With DFT-PBEsol, we obtain for Fr4K2IBr5 (space group Cm) an average high-frequency dielectric constant of 2.798 and a polarization-averaged long-wavelength refractive index of 1.673.
Calculations on Ga3AlP4 (space group R3m) (under uniaxial strain of -1.6% in the [0001] direction) with DFT-PBEsol yield an average lateral strain of 0.326 %.
With PET-OMAD-S (machine-learned potential), we obtain for Ge8SSe6Te (space group Cmmm) (remark: without LO-TO splitting) an ω_max(Γ) of 178 cm⁻¹.
Calculations on Nb2AuC (space group R-3m) (ε_biax = +1.5% in the (10-10) plane, all other strains zero) with MACE-MPA-0 (machine-learned potential) (remark: without LO-TO splitting) yield an ω_max(Γ) of 444 cm⁻¹.
Calculations on Zn2Si2P3Sb (space group C2) with DFT-PBEsol yield an atomic volume of 21 Å³ per atom.
With DFT-r2SCAN, we obtain for CrRh2 (space group Immm) (in the MoRh2 lattice) (remark: doubtful; without LO-TO splitting) an ω_max(Γ) of 185 cm⁻¹.
With DFT-r2SCAN, we obtain for CuAgAl2Se4 (space group I-4) a mass density of 4.875 g/cm^3, a nearest-neighbor distance averaged over all atoms of 2.433 angstrom, a unit-cell edge length a of 5.774 angstrom, a lattice constant c of 11.06 angstrom, an avg. distance from Ag to its 4 NNs of 2.625 angstrom and an avg. distance from Cu to its 4 NNs of 2.448 angstrom.
With DFT-HSE06, we obtain for SrRuGa3 (space group I4mm) (remark: doubtful: it includes the strain energy of another functional's geometry) a formation energy per atom of -0.3 eV per atom.
Calculations on Ni4SnSiO8 (space group F-43m) (P = 2 GPa) with DFT-HSE06 yield a magnetization M of 0.6 Bohr magnetons per atom.
Calculations on Heusler FeCo2Ge (under uniaxial strain of +1.2% in the [110] direction) with DFT-r2SCAN yield a magnetization M of 1.5 Bohr magnetons per atom. When unstrained FeCo2Ge (Fm-3m) is measured, the saturation moment per atom is 1.498 μB (polycrystal, saturation magnetization).
Calculations on InAlB2N4 (space group Pm) with DFT-PBEsol yield a formation energy per atom of -0.7 eV per atom.
Calculations on Sc3Co2Ga (space group P4/mmm) (-1.2% uniaxial strain along [001]) with WC yield a DOS within ~0.2 eV of E_F of 0.499 states/eV per atom, a spin polarization around the Fermi energy of 30.50 % and a largest local spin magnetic moment μ_spin of 0.664 μB.
Calculations on YScIn2N4 (space group P2/m) (under biaxial strain of -1.2% in the (001) plane) with r2SCAN0 yield a computed energy gap of 3.9 eV.
With PET-OMAD-S (machine-learned potential), we obtain for Ti6ZnTe2 (space group P-62m) an elastic stiffness coefficient c44 of 58.25 GPa, an isotropic Poisson ratio (VRH) of 0.307, a polycrystalline P-wave velocity of 5.457 km s⁻¹, an isotropic aggregate V_S of 2.881 km s⁻¹ and an elastic-constant Debye temperature T_D of 370.0 K.
With rSCAN, we obtain for CsTl2I3 (space group P-3m1) a computed energy gap of 2.9 eV.
With DFT-HSE06, we obtain for MoPtZn (space group P4mm) a bulk modulus K of 180 GPa.